Nb$_5$P$_4$ [#87] | DFT (r2SCAN) | volume 17.9 Å3/atom
melilite-type Sr$_2$ZnGe$_2$OS$_6$ | DFT (r2SCAN) | volume 23.1 Å3/atom [lab value: volume = 22.92 Å³/atom (293 K, diffraction)]
GaSe, doped with 10^16.5 cm⁻³ Be, grown at 900 °C with anion share 1 | VASP (PBEsol with hybrid band edges) | log₁₀ of the hole density in cm⁻³ 13.04 | log10 of the compensating charge concentration in cm⁻³ 16.55 | dopant supersaturation -0.491 eV
PdGe$_2$Te$_4$ [#166], (0001) face | DFT (r2SCAN) | E$_{surf}$ 0.04 J m⁻²
CuZnS$_2$ [#156], (11$\bar{2}$0) face | DFT (r2SCAN) | E$_{surf}$ 0.55 J m⁻²
Pt/Ru(0001) surface (T = 250 °C, p = 10000 Pa) | VASP (RPBE) | minimum exchange energy with the second layer 0.61 eV | energy barrier for O + H 0.96 eV | barrier to reaction between OH and H 0.60 eV | log10(cleaning time/s) -2.57
Cs$_2$Ru$_3$Rh$_3$As$_5$ [#44] | r2SCAN+rVV10 | calculated electronic band gap 0.00 eV
diamond (C) with 10^18.5 cm⁻³ of boron incorporated during growth at 1700 °C | Our DFT code (r2SCAN) | log₁₀ of the hole density in cm⁻³ 17.26 | log10 concentration at the solubility limit (at./cm³) 20.28 | dopant supersaturation -1.43 eV
potassium magnesium trichloride [#62] | DFT (r2SCAN) | electronic part of the relative permittivity at the r²SCAN level 2.69
B20 osmium monosilicide, (110) face | DFT (r2SCAN) | E$_{surf}$ 2.41 J m⁻²
AcIr$_3$B$_2$ [#12], (20$\bar{1}$) face | DFT (r2SCAN) | E$_{surf}$ 1.35 J m⁻²
PrMg$_3$ [#225] | DFT (r2SCAN) | volume 25.6 Å3/atom [lab value: volume = 25.48 Å³/atom (diffraction)]
Cs$_3$AlS$_3$ [#12] | hybrid DFT (HSE06) | calculated electronic band gap 3.75 eV
Ag$_2$ZnBr$_4$ [#70] | r2SCAN+D4 | calculated electronic band gap 2.17 eV
ZrCd$_3$ [#221] | DFT-PBE | volume 21.6 Å3/atom [lab value: ZrCd3 (P4/mmm): volume = 20.99 Å³/atom (diffraction)]
PbHf$_3$Si$_4$O$_{16}$ [#115] | r2SCAN+rVV10 | calculated electronic band gap 2.43 eV
Li$_2$BaTiS$_4$ [#121], (100) face | r2SCAN+rVV10 | ionisation potential from a semi-local functional 6.72 eV | CBM depth below vacuum (semi-local functional) 4.33 eV
AcRhN [P42/mmc], (001) surface | DFT (r2SCAN) | E$_{surf}$ 1.35 J m⁻²
LaMgPt [#189], (10$\bar{1}$0) face | DFT (r2SCAN) | workfunction 2.67 eV
TaN on 2.4 nm HfO2 and 0.7 nm SiO2, oxygen plane with 3 N, contact plane with 4 Hf | VASP (PBE) | threshold voltage V$_{th}$ -0.303 V | effective work function φ$_{eff}$ 3.91 eV
Chevrel-phase TlMo$_6$S$_8$, (11$\bar{2}$0) face | DFT (r2SCAN) | E$_{surf}$ 0.47 J m⁻²
LiAlSi [#216] | hybrid DFT (HSE06) | calculated electronic band gap 0.47 eV
CsHg [#166] | r2SCAN+rVV10 | calculated electronic band gap 0.00 eV
Tl2Zn3S4 [P-4m2] | DFT (r2SCAN) | D$_{calc}$ 5.96 g/cm3 | formation energy with respect to competing phases 47 meV atom⁻¹ | energy of cohesion 3.02 eV per atom
HgBe12S13 [R3] | hybrid DFT (HSE06) | calculated electronic band gap 4.09 eV
thorium ditelluride [#71] | r2SCAN+rVV10 | volume 32.0 Å3/atom
HfO2: monoclinic HfO2 with 1 C and 2 F added, structure f1b87f | Our DFT code (PBEsol) | relative energy (starting structure = 0) -3.00 eV
zinc-blende mercury(II) selenide, compare: structure | DFT (LDA) | V$_0$ (LDA) 27.86 Å3/atom | E$_{form}$ calculated within the LDA -0.184 eV per atom [lab value: volume = 28.15 Å³/atom (diffraction), formation enthalpy = -43.3 kJ/mol]
Ba$_3$SbI$_3$ [#161] | r2SCAN+rVV10 | volume 42.0 Å3/atom
HgZrTe2 [P-3m1] | r2SCAN+rVV10 | formation enthalpy -0.72 eV per atom
ZrNF [P4/nmm] | HSE06+D3 | calculated electronic band gap 2.75 eV
VV⁰ in 3C-SiC with cap Ge and back Sn at (+1.2, −1, +0.5)% strain | VASP (PBE) | spin-Hamiltonian parameter D 1535 MHz | Fermi contact hyperfine coupling a of ¹³C at C1 70.8 MHz | anisotropic hyperfine constant b of ¹³C at C1 19.2 MHz